Calculated properties

FeCoPtNi in Pmm2, #25 / EAM (force field) / volume per atom: 11.7 Å^3/atom
CoNiSnSi in P4mm, #99 / PET-OMat-S (machine-learned potential) / volume per atom: 14.1 Å^3/atom
theta-TaN in P-6m2 / rSCAN / volume per atom: 10.8 Å^3/atom; vs experiment: volume 10.78 Å³/atom (diffraction)
NdYFe2Al2 in Amm2 / DFT-PBE / volume per atom: 18.8 Å^3/atom
Zr2CN in R-3m / SevenNet-0 (machine-learned potential) / volume per atom: 12.7 Å^3/atom
Mn9InGa2 in P-62m, #189, -1% biaxial strain in the (0001) plane / PET-OMat-S (machine-learned potential) / volume per atom: 12.5 Å^3/atom
rock-salt InN in Fm-3m / LAK / volume per atom: 13.0 Å^3/atom; vs experiment: InN (P63mc): volume 15.39 Å³/atom (diffraction)
Zn2SSe in P3m1, +1.5% biaxial strain in the (0001) plane / PET-MAD-S 1.6 (machine-learned potential) / volume per atom: 21.6 Å^3/atom
Al7PAs6 in R3 / GFN1-xTB (tight binding) / volume per atom: 21.6 Å^3/atom
WS2 in P63/mmc, #194, +2.4% biaxial strain in the (0001) plane / optB86b-vdW / volume per atom: 18.7 Å^3/atom; vs experiment: unstrained WS2 (P63/mmc): volume 17.68 Å³/atom (diffraction)
Re2S3Te in P3m1 / PBE+D3(BJ) / volume per atom: 18.5 Å^3/atom
4H-SiC, -0.75% biaxial strain in the (0001) plane / Vashishta (force field) / volume per atom: 10.2 Å^3/atom; vs experiment: unstrained SiC (R3m): volume 10.36 Å³/atom (diffraction)